DFT (PBEsol) gives a (010)-oriented SnPb2SiCGe3 surface (Amm2) (16.6 Å film) a surface energy of 0.80 J/m^2. DFT (PBEsol) predicts that a neutral Sc vacancy (site 2 of 2) in YScInN3 (P3m1) (36-atom cell) has an average outward breathing displacement of the defect's nearest neighbours of 0.179 Å and a maximum atomic displacement in the host lattice of 0.191 Å. PET-OMat-S+D3(BJ) (machine-learned potential) predicts that ZrSnS4 (P2/m) has a min. optical phonon freq. at Γ (imag. as negative) of 50.25 cm⁻¹. DFT (PBEsol) gives TiSiC2 (P3m1) a bulk modulus B0 of 180 GPa. PET-OMAD-S (machine-learned potential) predicts that Hf2ZrC3 (P-3m1) has a V/N of 12.4 Å^3/atom. HSE06@PBE predicts that the (010) surface of GaAlAs2 (Cm) (10.1 Å film) has a computed VBM–CBM gap of 1.36 eV. r2SCAN meta-GGA gives a (311) film of Rh (about 11 Å thick, with Pt for the outermost Rh) a work function φ of 5.35 eV. PW91 predicts that TiTaSiGe (Pmmn) (remark: doubtful: it includes the strain energy of another functional's geometry) has a formation energy per atom of -0.33 eV per atom. HSE06@PBE predicts that a two-dimensional crystal of AlN (P-6m2) (3 layers) has an ionization energy of 5.92 eV. Measurements on AlN (P63mc) find an ionisation energy of 9.5 eV (air-exposed epitaxial film, unchanged after sputter and anneal, synchrotron ARUPS). DFT (PBEsol) gives LuInAl2O6 (R3) an electron band mass of 0.36 m0. r2SCAN meta-GGA gives the (110) surface of xenotime YPO4 (I41/amd) (4.9 Å film) a computed direct band gap of 5.086 eV. Experimentally, bulk YPO4 (I41/amd) has a band gap of 8.1 eV. r2SCAN meta-GGA predicts that a (10-10)-oriented TiNiGa surface (P-62m) (11.6 Å film) (remark: doubtful: it includes the strain energy of another functional's geometry) has a surface energy of 2.37 J/m^2. DFT-LDA predicts that Si4C (I-4m2) has a DOS within ~0.4 eV of EF of 0.104 states/eV per atom. PW91 gives a (111)-oriented K2S surface (Fm-3m) (4.3 Å film) a computed direct band gap of 1.960 eV. PBE0 predicts that Ga3As2N (Cmc21) has a computed VBM–CBM gap of 2.26 eV. WC gives the (11-20) surface of wurtzite GaP (P63mc) (7.8 Å film) an ionization energy of 5.54 eV. In experiments on GaP (F-43m), the ionisation energy is 6 eV (approximate). MACE-MPA-0+D3(BJ) (machine-learned potential) gives a Zn substitutional on Cu in CuP2 (P21/c) (1 in 8) a substitution energy E_sub of -0.04 eV. DFT (PBE) gives a Hg substitutional on Al (next to 8 Al, 1 Nb, 1 Ti and 2 W) in TiNbW2Al12 (Fmmm) (1 in 24) (remark: doubtful: it includes the strain energy of another functional's geometry) a substitution energy E_sub of 1.11 eV. DFT (PBEsol) gives CdSnS3 (R32) (remark: doubtful) a DOS within ~0.4 eV of EF of 0.030 states/eV per atom. r2SCAN meta-GGA predicts that B substituting for C in Ti2CSn MAX phase (P63/mmc) (under +1.6% of biaxial strain in the (0001) plane (on the ordered crystal's own axes), 12.5% B) has a DOS within ~0.4 eV of EF of 0.446 states/eV per atom. DFT (PBE) predicts that a neutral Ge-on-Sn antisite (site 2 of 2) in SnSi2Ge3 (P1) (24-atom cell, from the pure elements) (remark: doubtful) has a ΔEf of -0.29 eV. r2SCAN meta-GGA gives ordered Al1.5In0.5O3 (R3) a unit-cell parameter a of 4.952 Å and a c-axis length of 13.31 Å. DFT (PBE) gives Sc3GaC (Pm-3m) a unit-cell parameter a of 4.483 Å. Experimentally, it has a = 4.47 Å (powder). DFT (PBE) predicts that Sc2AlInN4 (Pmm2) (remark: doubtful: it includes the strain energy of another functional's geometry) has a formation energy referenced to the Pmmn phases of ScInN2 and ScAlN2 of 68.12 meV atom⁻¹. DFT (PBE) gives a (11-20)-oriented CdCaAsCl surface (P-6m2) (4.7 Å film) a surface energy of 0.15 J/m^2. DFT (PBEsol) predicts that a N substitutional on Si (next to 3 Ge and 1 Si) in ordered Si0.625Ge0.375 (P-43m) (1 in 20) (remark: doubtful) has a substitution energy E_sub of 1.49 eV. DFT (PBEsol) gives Nb substituting for Ru in RuO2 (P42/mnm) (1 in 8) a substitution energy E_sub of -4.66 eV. DFT (PBEsol) gives PbSi2N4 (R3m) a crystal density of 7.034 g/cm3, an average distance from each atom to its closest neighbor of 1.877 Å, a unit-cell parameter a of 5.791 Å, a c-axis length of 15.58 Å and an average distance from Pb to its 4 nearest neighbors of 2.169 Å. optB88-vdW predicts that a neutral Se vacancy (site 4 of 4) in Mo4S3Se4Te (Cm) (24-atom cell, from the pure elements) has a ΔEf of 3.04 eV. DFT-LDA gives TiPS3 (R-3) (remark: doubtful) a net spin moment of 0.00 μB per atom. GFN1-xTB (tight binding) gives SiC7 (Amm2) a V/N of 7.0 Å^3/atom. optB88-vdW predicts that an As substitutional on Se (next to 3 Mo) in TaMoSe4 (P-6m2) (1 in 16) has a DOS within ~0.4 eV of EF of 0.458 states/eV per atom.